DFT results

LAK gives MoVSi<sub>2</sub> (P2/m) (at the lattice parameters of TiVSi<sub>2</sub>) a N(E) within ~0.2 eV of E<sub>F</sub> of 0.654 states/eV per atom and a mean Fermi speed of 5.600 10⁵ m/s. r2SCAN predicts that Ag2ZnGeS3Se (#8) has a mean atomic volume of 22.2 Å3/atom. PBEsol predicts that SrCuPtSn2 (I-4m2) has a c-axis resistivity–mean free path product of 13.87 10⁻¹⁶ Ω m². HSE06 gives SrZnInGe<sub>2</sub> (Imm2) (remark: without LO-TO splitting) a maximum zone-center phonon frequency (no LO-TO splitting) of 218 cm⁻¹. r2SCAN gives HgInPSe (R3m) a wavenumber of the lowest-lying optical phonon at the Brillouin zone centre (negative if imaginary) of 28.91 cm⁻¹. MACE-MPA-0 (machine-learned potential) predicts that MgCd2ZnO4 (Pm) has a mean atomic volume of 14.5 Å3/atom. PET-OMat-S (machine-learned potential) predicts that Ir<sub>4</sub>Cu (I4/m) has a mean atomic volume of 14.1 Å3/atom. r2SCAN predicts that LaZn<sub>2</sub>Al<sub>2</sub> (I4/mmm) has a N(E) within ~0.2 eV of E<sub>F</sub> of 0.286 states/eV per atom. PBEsol gives Zr<sub>3</sub>AuGa<sub>5</sub> (P-62m) a ΔH<sub>f</sub> of -0.53 eV per atom. r²SCAN+D3(BJ) gives Sc<sub>4</sub>GeO<sub>8</sub> (C2/m) a conduction-band effective mass of 0.95 m_e. r²SCAN+rVV10 gives Mg<sub>3</sub>NiO<sub>4</sub> (Pm-3m) (uniaxial strain ε = -1.5% along [110]) a highest spin magnetic moment among all atomic sites of 1.566 μB, a strain energy per atom of 2.133 meV atom⁻¹ and a uniaxial normal stress (compression negative) of -5.044 GPa. SevenNet-l3i5 (machine-learned potential) predicts that MnInAl (P4<sub>2</sub>/mmc) (remark: not the ground state) has a wavenumber of the lowest-lying optical phonon at the Brillouin zone centre (negative if imaginary) of 37.88 cm⁻¹. r2SCAN predicts that AgTeF<sub>6</sub> (Fm-3m) ((111) biaxial strain, ε = +1.6%) has a mean atomic volume of 20.0 Å3/atom. PET-MAD-S 1.6 (machine-learned potential) gives zirconium germanate (ZrGeO<sub>4</sub>) (I4<sub>1</sub>/amd) a mean atomic volume of 11.8 Å3/atom. When ZrGeO4 (I41/a) is measured, the volume is 10.41 Å³/atom (diffraction). r2SCAN gives La6As2Se3S (C2) a wavenumber of the lowest-lying optical phonon at the Brillouin zone centre (negative if imaginary) of 79.82 cm⁻¹. PBEsol predicts that SrY<sub>2</sub>F<sub>8</sub> (C2/m) (uniaxial strain ε = -1% along [001]) has a mean high-frequency relative permittivity of 2.575 and a long-wavelength index of refraction (isotropic average) of 1.605. LDA gives nickel gallium sulfide (NiGa<sub>2</sub>S<sub>4</sub>) (C2/m) (uniaxial strain ε = -1.5% along [010]) a theoretical VBM–CBM gap of 0.00 eV. In the lab, unstrained NiGa2S4 (trigonal layered, P-3m1) shows an optical gap of 1.5 eV (single crystal, reflectance with Kramers-Kronig analysis). r2SCAN gives Ti<sub>2</sub>RhPdGa<sub>2</sub> (P-6m2) a N(E) within ~0.2 eV of E<sub>F</sub> of 0.495 states/eV per atom, a ħω_p (directional average) of 4.297 eV, a ħω_p,ab of 3.656 eV, a Drude plasma frequency for light polarized along c of 5.354 eV, a ρ<sub>0λ</sub> averaged over transport directions of 12.99 10⁻¹⁶ Ω m² and a resistivity–mean free path product in the basal plane of 17.80 10⁻¹⁶ Ω m². rev-vdW-DF2 gives LiMgPtAs (F-43m) (at the lattice parameters of LiMgPtSb) a theoretical VBM–CBM gap of 0.00 eV. PBEsol predicts that MgHg<sub>2</sub>Pb<sub>2</sub>S<sub>5</sub> (Imm2) has a ΔH<sub>f</sub> of -0.46 eV per atom. r2SCAN predicts that InAl<sub>2</sub>GaAs<sub>2</sub>Sb<sub>2</sub> (Pm) ((010) biaxial strain, ε = -0.75%) has a wavenumber of the lowest-lying optical phonon at the Brillouin zone centre (negative if imaginary) of 43.13 cm⁻¹. LDA gives InPS<sub>2</sub>Se<sub>2</sub> (C2) a mean atomic volume of 24.5 Å3/atom. LDA gives HfTiCu4In2 (P4/mmm) a mean atomic volume of 14.6 Å3/atom. r²SCAN+D3(BJ) gives Na<sub>2</sub>SiSeO<sub>6</sub> (R3) (at the lattice parameters of Na<sub>2</sub>SiTeO<sub>6</sub>) (remark: without LO-TO splitting) a maximum zone-center phonon frequency (no LO-TO splitting) of 748 cm⁻¹. PBEsol predicts that LaPd<sub>2</sub>Ga (R-3m) has a Debye temperature derived from elastic moduli of 234.2 K. AM05 gives RhIn2 (P4/mmm) a mean atomic volume of 20.8 Å3/atom. BEEF-vdW predicts that PbCdSTe (R3m) has a wavenumber of the lowest-lying optical phonon at the Brillouin zone centre (negative if imaginary) of 33.70 cm⁻¹. HISS predicts that AgCoPd<sub>2</sub>As<sub>2</sub> (P-4m2) has a theoretical VBM–CBM gap of 0.00 eV. SevenNet-l3i5 (machine-learned potential) gives Ru<sub>2</sub>Ga<sub>3</sub> (I4/mmm) a wavenumber of the lowest-lying optical phonon at the Brillouin zone centre (negative if imaginary) of 91.52 cm⁻¹. PBEsol gives In<sub>3</sub>GaS<sub>4</sub> (Cmcm) a mean atomic volume of 24.0 Å3/atom. LDA predicts that tantalum disilicide (TaSi<sub>2</sub>) (Cmcm) has a mean atomic volume of 14.5 Å3/atom. Experimentally, TaSi2 (P6422) has a volume of 14.47 Å³/atom (diffraction). LDA predicts that Cd<sub>4</sub>S<sub>3</sub>Te (Pm) (remark: doubtful: the gap is so narrow that the bands may be inverted) has a conduction-band effective mass of 0.08 m_e.